Calculations on chalcopyrite cadmium germanium arsenide (I-42d) with r2SCAN+rVV10 yield a longitudinal speed of sound of 4.34 km/s, a transverse speed of sound of 2.35 km/s and a Debye temperature of 265 K. Experiment gives it a longitudinal speed of sound of 3.78 km/s and a Debye temperature of 241 K (calorimetric, specific heat).

Calculations on β-pyrochlore CsOs<sub>2</sub>O<sub>6</sub> with revPBE yield a volume of 15.2 Å³ per atom.

Calculations on boron nitride (BN) (F-43m) with DFT (LDA) (remark: without LO-TO splitting) yield a highest zone-center phonon frequency of 1068 cm⁻¹. When it is measured, the highest zone-centre phonon is 1054 cm⁻¹.

Calculations on half-Heusler YNiSb (structure relaxed at the r²SCAN level) with CAM-B3LYP yield a computed band gap of 2.53 eV.